Within r2SCAN, Au5Ga in Cmmm is found to have a volume of 17.3 Å³/atom.
Sb3TeCl7 in Cm was studied in r2SCAN+rVV10, where its volume equals 32.3 Å³/atom.
Within r2SCAN, hexagonal calcium cobalt boride (CaCo3B2) in P6/mmm is found to have a volume of 10.6 Å³/atom.
Within r2SCAN+U, Ba4Y2Cu6O13 in Fmmm is found to have a volume of 14.1 Å³/atom. In experiments on Ba4Y2Cu6O13 (Pmmm), the volume is 14.02 Å³/atom (diffraction).